DFT results

Crystal; Space group; Case; Functional; Remark; Result; observed
BaSmO(BO3); P-6m2; -; r²SCAN; 4f moments left out; magnetization M 0.00 μB/atom; -
zinc tetracyanonickelate; P4_2/mcm; -; r²SCAN; without LO-TO splitting; top zone-centre optical mode 2273 cm-1; highest zone-centre phonon 2214 cm⁻¹ (powder, Raman spectroscopy)
cesium lutetium fluoride CsLuF4; Cmcm; -; r²SCAN; -; "density ρ 4.99 g/cc; crystal binding energy relative to isolated atoms 5.33 eV/atom"; -
SiC; R-3m; -; HSE06; -; calculated E_g^dir 2.06 eV; SiC (3C, F-43m): smallest direct gap 6.0 eV (298 K)
sodium lithium arsenide NaLi2As; P6_3/mmc; -; r²SCAN; -; "density ρ 2.40 g/cc; ΔE vs. competing phases 90 meV/atom; crystal binding energy relative to isolated atoms 2.42 eV/atom"; -
Bi2MoO6; Aea2; -; HSE06; -; calculated E_g^dir 3.21 eV; -
BeHI; P2_12_12_1; -; G0W0 from r2SCAN (with r2SCAN's spin-orbit coupling added); -; "calculated spin-orbit-corrected G0W0 minimum direct gap 5.85 eV; smallest vertical gap minus band gap by single-shot GW including spin-orbit effects 0.23 eV"; -
YFeSi; P4/nmm; -; r²SCAN; -; "transport spin polarization 26 %; minimum directional plasma frequency 1.86 eV; largest principal plasma frequency 2.41 eV; resistivity scaling figure of merit ρ_0 × λ 24.4 10⁻¹⁶ Ω m²; resistivity–mean free path product along the most favorable axis 21.4 10⁻¹⁶ Ω m²; ρ × λ (worst-case axis) 33.6 10⁻¹⁶ Ω m²"; -
ScCuSi; P63/mmc; -; r²SCAN; -; formation enthalpy -0.66 eV/atom; -
potassium titanium sulfide K2TiS3; Cmcm; -; HSE06; -; calculated E_g^dir 2.05 eV; -
CaPtAl6; P4/mmm; wavelength: 633, thickness: 10; PBE, for the best-conducting or the mean polarisation; -; E_pl of the lowest plasmon mode (best-conducting or average polarization) 14.45 eV; -
lead fluorobromide; P4/nmm; -; G0W0 with spin-orbit coupling; -; calculated VBM–CBM gap 4.00 eV; -